DFT results

In3Ga2AlAs6 (C222)
functional: HSE06
computed minimum direct band gap: 0.919 eV

BiCdTlCl₆ (No. 149)
functional: GLLB-SC
computed minimum direct band gap: 5.720 eV

InCdTlI₂Br₄ (No. 5)
functional: DD-PBE0+SOC
computed minimum direct band gap: 3.414 eV

Zn₃CdO₄ (No. 156)
functional: HISS+SOC
computed minimum direct band gap: 2.469 eV
measured: Zn3CdO4 (alloy, P63mc): band gap = 2.46 eV (film, near-band-edge luminescence)

GaScZnSe₃Te (No. 1), cell parameters taken from ZnAlGaSe₃Te
functional: PBEsol+U
computed minimum direct band gap: 1.446 eV

Hg3Mg5S5Se3 (P3m1)
functional: LDA
computed minimum direct band gap: 0.187 eV

RbB₂NbO₆ (No. 148)
functional: HSE06
computed minimum direct band gap: 3.832 eV

ZnHgCdTe₃ (No. 8)
functional: HSE06
computed minimum direct band gap: 1.088 eV

GeO₂ (No. 46), uniaxial [100] strain of +2%
functional: TASK
computed minimum direct band gap: 5.742 eV
measured: unstrained GeO2 (rutile, P42/mnm): band gap = 4.68 eV

Be₂Li₂PSb (No. 99)
functional: HSEsol
computed minimum direct band gap: 1.422 eV
directionally averaged hole effective mass (harmonic mean): 0.268 m_0

AlInCu₂Se₄ (No. 82)
functional: HSE06
computed minimum direct band gap: 1.455 eV

MgO (No. 225), shear strain of +4.5% between the [001] and [110] directions
functional: B1WC
computed minimum direct band gap: 6.084 eV
measured: unstrained MgO (Fm-3m): band gap = 7.83 eV

Ga3Al2N4P (Cm)
functional: HSE06
computed minimum direct band gap: 1.417 eV
directionally averaged hole effective mass (harmonic mean): 0.379 m_0

Mg3V2O8 (Cmce), +0.5% biaxial strain in the (001) plane
functional: HSE06
computed minimum direct band gap: 5.093 eV
elastic strain energy: 0.380 meV per atom
mean in-plane stress (negative in compression): 1.100 GPa
measured: unstrained Mg3V2O8 (Cmce): optical gap = 3.85 eV (fundamental absorption boundary, optical absorption)

Li2O (Fm-3m)
functional: DD-r2SCANH
computed minimum direct band gap: 9.130 eV

orthorhombic SnSe (No. 62)
functional: PBEsol0
computed minimum direct band gap: 1.904 eV
measured: smallest direct gap = 1.06 eV (orthorhombic layered, single crystal, 300 K, spectroscopic ellipsometry)